We ran MACE-MPA-0 (machine-learned potential) on orthorhombic Pd2Ta [Cmcm] ((001)-plane biaxial strain: +0.8%) (remark: doubtful) and found that its mean atomic volume is 16.3 Å^3/atom. In experiments on unstrained Pd2Ta (Immm), the volume is 15.36 Å³/atom (diffraction).

When PdIr2Si2 [P-3m1] is calculated with r²SCAN, the mean atomic volume is 14.4 Å^3/atom.

When W2Mo3C5 [P-6m2] is calculated with r²SCAN+rVV10, the mean atomic volume is 10.3 Å^3/atom.

When tetragonal InAg2Sm [I4/mmm] is calculated with GGA-PBEsol, the mean atomic volume is 21.6 Å^3/atom. Measurements on InAg2Sm (Fm-3m) find a volume of 21.45 Å³/atom (diffraction).

When hexagonal BiK3 [P6_3/mmc] is calculated with GGA-PBEsol, the mean atomic volume is 44.1 Å^3/atom. Experimentally, it has a volume of 45.17 Å³/atom (diffraction).

When monoclinic Nb2PdS4Se2 [C2/m] is calculated with rVV10, the mean atomic volume is 20.9 Å^3/atom.

When rhombohedral Ga5N2P3 [R3m] is calculated with GGA-PBEsol, the mean atomic volume is 16.4 Å^3/atom.

We ran r²SCAN on trigonal Al3As2P [P3m1] and found that its mean atomic volume is 22.0 Å^3/atom.

When hexagonal NiHf6Ge2 [P-62m] (uniaxial [0001] strain of +1%) is calculated with PET-OMAD-S (machine-learned potential), the mean atomic volume is 18.6 Å^3/atom.

We ran r²SCAN-L on cubic ZnPdRhMg [F-43m] and found that its mean atomic volume is 14.5 Å^3/atom.

When tetragonal Ge5Si [I-4m2] is calculated with r²SCAN+D3(BJ), the mean atomic volume is 22.0 Å^3/atom.

When AgCoIn2Bi2 [F222] is calculated with PET-OMat-S (machine-learned potential), the mean atomic volume is 23.0 Å^3/atom.

When hexagonal ScTe [P-6m2] is calculated with HSE, the mean atomic volume is 25.1 Å^3/atom. In experiments on ScTe (P63/mmc), the volume is 24.71 Å³/atom (293 K, diffraction).

When tetragonal ordered Sn0.8Ge0.2S [I4] is calculated with GGA-PBEsol, the mean atomic volume is 23.0 Å^3/atom.

We ran r²SCAN on orthorhombic ordered PbHf0.5Zr0.5O3 [Imm2] and found that its mean atomic volume is 15.3 Å^3/atom.

We ran HISS on monoclinic Al4RhIr [C2/m] and found that its mean atomic volume is 13.8 Å^3/atom.

When cubic GaPO4 [F-43m] is calculated with PET-OMAD-S (machine-learned potential), the mean atomic volume is 18.9 Å^3/atom. Measurements on GaPO4 (P3121) find a volume of 12.74 Å³/atom (293 K, diffraction).

We ran r²SCAN on orthorhombic AlZn2Au3 [Cmmm] and found that its mean atomic volume is 15.7 Å^3/atom.

We ran MACE-MPA-0 (machine-learned potential) on tetragonal In3CuP2Se2 [P-4m2] and found that its mean atomic volume is 26.0 Å^3/atom.

When tetragonal AgAu2Y3 [P4/mmm] is calculated with MS-PBEl, the mean atomic volume is 23.4 Å^3/atom.

We ran vdW-DF2 on rhombohedral CB4Cl6O [R3m] (pressure: 3 GPa) and found that its mean atomic volume is 18.8 Å^3/atom. Experiment gives CB4Cl6O (R3m) at ambient pressure a volume of 22.69 Å³/atom (292 K, diffraction).

When monoclinic ordered Ga0.25In0.75As0.75Sb0.25 [Cm] is calculated with WC, the mean atomic volume is 28.8 Å^3/atom.

When tetragonal Al2BaS4 [I422] is calculated with DFT-LDA, the mean atomic volume is 23.9 Å^3/atom.

We ran GGA-PBEsol on orthorhombic AlMgLiO3 [Imm2] and found that its mean atomic volume is 8.3 Å^3/atom.

When Li2ThGeSe4 [P2/m] is calculated with PET-MAD-S 1.6 (machine-learned potential), the mean atomic volume is 23.4 Å^3/atom.

We ran HSE on trigonal InSrGeH [P3m1] and found that its mean atomic volume is 22.0 Å^3/atom.

We ran revTPSS on hcp Fe [P6_3/mmc] and found that its mean atomic volume is 9.8 Å^3/atom. When Fe (Im-3m) is measured, the volume is 11.73 Å³/atom (diffraction).

We ran r²SCAN+rVV10 on tetragonal NiNb [P4/nmm] and found that its mean atomic volume is 14.3 Å^3/atom.

We ran HSE on monoclinic Al2In2N3Sb [Pm] and found that its mean atomic volume is 16.5 Å^3/atom.

When monoclinic Au5Ta [C2/m] (pressure: 3 GPa) is calculated with GGA-PBEsol, the mean atomic volume is 16.8 Å^3/atom.

We ran rev-vdW-DF2 on tetragonal SbOBr [P4/nmm] and found that its mean atomic volume is 20.0 Å^3/atom.

We ran r²SCAN+rVV10 on α-KrF2 (pressure: 8 GPa) and found that its mean atomic volume is 14.0 Å^3/atom.